First-principles data

According to WC, In₂Al₂NAs₃ (space group Pm) ([100] axis strained uniaxially by +1.2%) has a DOS within ~0.2 eV of E_F of 0.086 states/eV per atom, a total energy per atom referenced to zero strain of 0.558 meV per atom and a uniaxial stress σ (positive in tension) of 0.692 GPa.
According to PBEsol, RuCo2Cu (space group Imm2) (-4.5% uniaxial strain along [010], other dimensions held) has a DOS within ~0.2 eV of E_F of 1.268 states/eV per atom, a mean magnitude of the group velocity on the Fermi surface of 2.121 10⁵ m/s, a near-E_F spin polarization of -5.21 %, a maximum site-projected spin moment of 1.079 μ_B and a uniaxial stress σ (positive in tension) of -20.71 GPa.
At the r2SCAN level, an atomically thin sheet of Al₄TeSeS₂ (remark: doubtful) shows an E_vac − E_VBM of 5.6 eV.
At the revTPSS level, PbSnAs2 (space group R3m) shows a calculated electronic band gap of 0.2 eV.
According to PBEsol, KTiSn2O6 (space group Amm2) has a DOS within ~0.2 eV of E_F of 0.214 states/eV per atom.
According to PBE, WN₂ (tungsten dinitride) (space group Fd3̄m) ([001] axis strained uniaxially by +1.5%) (remark: without LO-TO splitting) has a maximum zone-center phonon frequency (no LO-TO splitting) of 1206 cm^-1.
At the PBE level, Cd₄Mg₂S₃Se₃ (space group P3m1) shows a calculated minimum direct band gap of 1.065 eV.
According to HSE06@PBE, Ca₂NCl (calcium nitride chloride) (space group P3̄m1) has a calculated minimum direct band gap of 3.515 eV.
At the PBE+U level, Pb2FeNb6O18 (space group R3) shows a maximum site-projected spin moment of 3.700 μ_B.
At the PBEsol level, alpha-cristobalite-like carbon dioxide shows an electron effective mass of 0.92 m_0.
According to LAK, zinc-blende aluminum antimonide has a volume of 31 Å^3/atom. Experimentally, it has a volume of 28.86 Å³/atom (diffraction).
At the LDA level, Ti₂RuNiSi₂ (space group R3̄m) shows a DOS within ~0.2 eV of E_F of 0.596 states/eV per atom.
At the MACE-MPA-0 (machine-learned potential) level, TiO (space group Fm-3m) shows a formation energy per atom of -2.5 eV per atom. When TiO (Fm-3m) is measured, the formation enthalpy is -519.7 kJ/mol (cubic, 298 K).
At the PBE level, SiSn (space group I-4m2) shows a DOS within ~0.2 eV of E_F of 0.418 states/eV per atom and a mean magnitude of the group velocity on the Fermi surface of 12.17 10⁵ m/s.
At the PBE level, W3Re (space group Pm-3n) shows a DOS within ~0.2 eV of E_F of 0.847 states/eV per atom.
At the MACE-MPA-0 (machine-learned potential) level, Ti4InAlN2 (space group P-6m2) shows a bulk modulus of 148 GPa.